First-principles data

Q: What does PET-OMat-S (machine-learned potential) give for PdRuNi2Ge2Si2 (Pm)?
A: The volume is 14 Å³ per atom.

Task: estimate the PET-MAD-S 1.6+D3(BJ) (machine-learned potential) result for CdTeMoO<sub>6</sub> (No. 113).
Answer: volume 14 Å³ per atom
Experiment gives it a volume of 14.07 Å³/atom (293 K, diffraction).

Q: What does rigid-ion Morse (force field) give for ordered Sn<sub>0.5</sub>Ge<sub>0.25</sub>Si<sub>0.25</sub>O<sub>2</sub> (No. 35) (-2.4% equibiaxial strain in (010))?
A: The volume is 10 Å³ per atom.

Task: estimate the DFT (LDA) result for Al8P3As5 (Pm) (-1.2% uniaxial strain along [001]).
Answer: volume 21 Å³ per atom

Task: estimate the PET-OMAD-S (machine-learned potential) result for Na<sub>2</sub>ScBiSb (No. 129) (under 2 GPa).
Answer: volume 28 Å³ per atom

Q: What does DFT-PBE give for SrAl2ZrO6 (Imm2) (at 3 GPa)?
A: The volume is 10 Å³ per atom.

Q: What does DFT-PBEsol give for MnCd<sub>2</sub>ZnO<sub>4</sub> (No. 156)?
A: The volume is 14 Å³ per atom.

Q: What does PET-MAD-S 1.6 (machine-learned potential) give for CsSnI2Br perovskite (P4/mmm)?
A: The volume is 45 Å³ per atom.